First-principles data

| formula | space group | system | functional | volume per atom [A^3/atom] | observed |
|---|---|---|---|---|---|
| AuF (gold(I) fluoride) | Fm-3m | - | PET-OMAD-S (machine-learned potential) | 15.1 | - |
| rock-salt cupric oxide | - | - | SevenNet-l3i5 (machine-learned potential) | 9.5 | CuO (C2/c): volume 10.11 Å³/atom (diffraction) |
| Cd2 Mg2 O7 Zn3 | R3m | - | DFT (PBE) | 13.6 | - |
| Ag6 Gd1 In6 | C2/m | - | PBE+U | 21.6 | - |
| SnTe2 | Fd-3m | - | DFT (PBEsol) | 30.4 | - |
| ordered PbCdSe$_{0.5}$Te$_{1.5}$ | Pmmm | - | DFT (PBEsol) | 29.0 | - |
| Al5 In1 N5 Sb1 | P3m1 | +1% biaxial strain in the (0001) plane | DFT (r2SCAN) | 14.2 | - |
| Mn2 Nb2 Sc1 Ta1 | Imm2 | at 10 GPa | DFT (PBEsol) | 15.1 | - |